With PET-OMat-S (machine-learned potential), we obtain for ZnNiCaSi2 (space group I-4m2, No. 119) a mean atomic volume of 16.4 Å^3/atom.
With HSE06, we obtain for AlBNP (space group P3m1) (at 5 GPa) a computed bandgap of 2.07 eV.
Calculations on ZrTiS3Se (space group Cm, No. 8) with MACE-MPA-0 (machine-learned potential) (remark: doubtful: it includes the strain energy of another functional's geometry) yield a formation energy of -1.34 eV/atom.
Calculations on BiMgRbBr6 (space group P312, No. 149) (using the CsMgBiBr6 cell parameters) with PBEsol yield a computed bandgap of 3.42 eV.
With PET-OMat-S+D3(BJ) (machine-learned potential), we obtain for Cs2LiInI4 (space group P2/m) a formation energy of -1.37 eV/atom.
Calculations on L12 Ir3Ti (space group Pm-3m, No. 221) ((111)-plane biaxial strain: -1%) with r²SCAN yield a mean atomic volume of 14.1 Å^3/atom. Experiment gives unstrained Ir3Ti (Pm-3m) a volume of 14.21 Å³/atom (diffraction).
Calculations on TiTaZn4 (space group P4/mmm) with HSE06 yield a computed bandgap of 0.00 eV.
Calculations on fergusonite lanthanum niobate (-1.6% uniaxial deformation along [001]) with SevenNet-0 (machine-learned potential) (remark: doubtful) yield an energy difference ΔE with respect to the unstrained lattice of 0.621 meV atom⁻¹ and an axial stress under uniaxial loading (tensile positive) of -0.751 GPa.
Calculations on BaSrMgMoO6 (space group F-43m) with r²SCAN yield a static dielectric constant κ of 27.8.
With SG4, we obtain for Ag2SbOF5 (space group Imm2, No. 44) a one-third of the trace of the high-frequency dielectric tensor of 2.519 and a n_∞ (orientational average) of 1.587.
Calculations on oxygen difluoride (space group I41/amd, No. 141) with r2SCAN+D3(BJ) (remark: without LO-TO splitting) yield a highest-frequency Γ mode without LO–TO splitting of 1017 1/cm.
With WC, we obtain for TlGeSbI6 (space group P312) a mean atomic volume of 41.4 Å^3/atom.
With LDA, we obtain for Pt3Ni2Cd (space group P4/mmm) a formation energy of -0.12 eV/atom.
With PET-OMat-S (machine-learned potential), we obtain for Zn4ScCa (space group Pmmm, No. 47) a mean atomic volume of 19.2 Å^3/atom.
With r2SCAN+D3(BJ)-ATM, we obtain for ZnSr2O2Br2 (space group C2/m, No. 12) ((100)-plane biaxial strain: +1%) a one-third of the trace of the high-frequency dielectric tensor of 3.474 and a n_∞ (orientational average) of 1.864.
With LDA, we obtain for RhMnTiSi (space group F-43m, No. 216) (remark: doubtful: the gap is so narrow that the bands may be inverted) a hole effective mass (harmonic mean over directions) of 0.299 m₀.